Simulation summary

Pd5Sn2 intermetallic (space group P4/mmm) / MACE-MPA-0 (machine-learned potential) / wavenumber of the lowest-lying optical phonon at the Brillouin zone centre (negative if imaginary): 80.54 cm⁻¹
lithium indium nickel fluoride Li2InNiF8 (space group Cmmm), at 6 GPa / HSE06 hybrid DFT / V/N: 10.4 Å³ per atom
fcc Ar, at 6 GPa / sX-LDA / calculated lowest direct band-gap energy E_dir: 10.41 eV / directionally averaged hole effective mass (harmonic mean): 1.444 m_e; vs experiment: Ar (fcc, Fm-3m) at ambient pressure: band gap = 14.2 eV
Ni8Al intermetallic (space group I4/mmm) / r2SCAN meta-GGA / DOS within ~0.2 eV of E_F: 0.937 states/eV per atom / spin polarisation of the electronic states near the Fermi level: -61.02 % / largest local spin magnetic moment μ_spin: 0.543 Bohr magnetons
C14H12O8S4 (space group P-1), -2% biaxial strain in the (001) plane / r²SCAN+D3(BJ) / directionally averaged hole effective mass (harmonic mean): 2.049 m_e
MgGeTeO6 (space group P312) / DFT (PBEsol) / static ε_r: 10.2
InB3P3As (space group Cm), at 2 GPa / HSE06 hybrid DFT / calculated band gap: 0.49 eV
Co4PtNi intermetallic (space group Pmm2) / EAM (force field) / V/N: 11.6 Å³ per atom
strontium copper bismuth antimonide Sr2Cu2BiSb (space group P-4m2) / r2SCAN meta-GGA / elastic stiffness c11: 68.29 GPa / elastic stiffness c12: 57.41 GPa / elastic stiffness c13: 19.92 GPa / elastic stiffness c33: 105.8 GPa / elastic stiffness c44: -1.77 GPa
C7H9NO2S (space group P1) / rev-vdW-DF2 / conduction-band effective mass: 7.49 m_e
MgNi2Al intermetallic (space group P4/mmm) / HSE06 hybrid DFT / heat of formation: -0.47 eV atom⁻¹
CaAg2Si2 (space group I4/mmm), -2.4% biaxial strain in the (100) plane / r2SCAN meta-GGA / calculated band gap: 0.00 eV
monoclinic WNb12O33, +1% (100) biaxial strain, out-of-plane dimension fixed / SevenNet-0 (machine-learned potential) / strain energy: 2.890 meV/atom / mean in-plane stress σ_∥ (positive = tensile): 3.112 GPa
Li7Ni2 intermetallic (space group P-31m) / r2SCAN meta-GGA / V/N: 14.3 Å³ per atom
iridium cobalt palladium silicide Ir2CoPdSi2 (space group P3m1) / DFT (PBEsol) / magnetization M: 0.12 μ_B/atom
Ta6PdPt (space group Pm-3), -1.6% uniaxial strain along [111] / PBEsol+DMFT / largest long-lived d-shell local moment in the paramagnetic state: 0.029 Bohr magnetons / instantaneous d-shell moment (maximum over sites): 0.889 Bohr magnetons / quasiparticle mass enhancement factor m*/m_b: 1.004
Cd5Mg2STe6 (space group Cm), +2% uniaxial deformation along [010] / DFT (PBEsol) / directionally averaged hole effective mass (harmonic mean): 0.443 m_e / strain energy: 1.478 meV/atom / uniaxial stress (tension positive): 0.773 GPa
Sc4ZrN5 (space group I4/m), -0.5% biaxial strain in the (100) plane / DFT (PBEsol) / calculated band gap: 0.00 eV
L12 Pt3Ti (space group Pm-3m), +1% uniaxial deformation along [001] / r2SCAN meta-GGA / V/N: 15.1 Å³ per atom; vs experiment: unstrained Pt3Ti (Pm-3m): volume = 14.80 Å³/atom (diffraction)
SrGe2Te3 (space group P-3m1) / PET-OMat-S (machine-learned potential) / bulk modulus K: 43 GPa
BiCu2SbS2Cl4 (space group Amm2) / DFT (PBEsol) / lowest photon energy hν with α ≥ 10 μm⁻¹: 1.525 eV / power reflection coefficient at 589 nm: 32.64 % / refractive index at a wavelength of 589 nm: 3.390 / optical extinction coefficient at a wavelength of 589 nm: 0.927 / refractive index at a wavelength of 193 nm: 1.491 / optical extinction coefficient at a wavelength of 193 nm: 1.778
Cd2Zn3SSe4 (space group R3m) / MACE-MPA-0 (machine-learned potential) (remark: without LO-TO splitting) / highest-frequency Γ mode without LO–TO splitting: 293 cm⁻¹
AgCs5O2Te (space group P4/mmm) / GAM / V/N: 42.8 Å³ per atom
uranium platinum germanide UPt2Ge2 (space group P4/nmm) / DFT (PBEsol) / V/N: 18.1 Å³ per atom